Simulation summary

## orthorhombic TiWP in Pmmn, No. 59
PBEsol results
V/N: 14.6 Å³ per atom

## In4AsPBi2 in I-4
r2SCAN results
V/N: 32.3 Å³ per atom

## hexagonal KLiS in P6₃/mmc, No. 194
r2SCAN results
V/N: 22.7 Å³ per atom

## Ni2Sn in P4/nmm
LDA results
V/N: 13.6 Å³ per atom

## tetragonal MgCd₂ZnS₄ in P4̄2m, No. 111
PET-OMAD-S (machine-learned potential) results
V/N: 22.7 Å³ per atom

## trigonal Mo₃TiC₂Ge₂ in P3m1, No. 156
r2SCAN+SOC results
V/N: 13.3 Å³ per atom

## tetragonal Pd₂Ni₂GeSi in P4mm, No. 99
r2SCAN+rVV10 results
V/N: 12.9 Å³ per atom

## monoclinic ordered MgS₀.₆Se₀.₄ in Cm, No. 8
MACE-MPA-0 (machine-learned potential) results
V/N: 24.8 Å³ per atom

## MgCd5S4TeSe in Cm
r2SCAN results
V/N: 27.0 Å³ per atom

## orthorhombic Cd₃BeSeTe₃ in Pmm2, No. 25
r2SCAN results
V/N: 30.2 Å³ per atom

## orthorhombic VRh in Cmmm, No. 65
r2SCAN results
V/N: 13.4 Å³ per atom
expt.: VRh (P4/mmm): volume 13.58 Å³/atom (diffraction)

## trigonal Cd₂HgTe₃ in P3m1, No. 156
PBEsol results
V/N: 34.3 Å³ per atom

## GaB3As3Sb in P3m1
r2SCAN results
V/N: 16.9 Å³ per atom

## orthorhombic IrB (iridium monoboride) in Pnma, No. 62
HSE06 results
V/N: 11.2 Å³ per atom

## orthorhombic HfZrNi₄B₄ in Cmmm, No. 65
MACE-MPA-0 (machine-learned potential) results
V/N: 10.4 Å³ per atom

## cubic MgTe (magnesium telluride) in F4̄3m, No. 216, (001) biaxial strain, ε = +0.8%
MACE-MPA-0+D3(BJ) (machine-learned potential) results
V/N: 32.9 Å³ per atom
expt.: unstrained MgTe (P63mc): volume 32.42 Å³/atom (diffraction)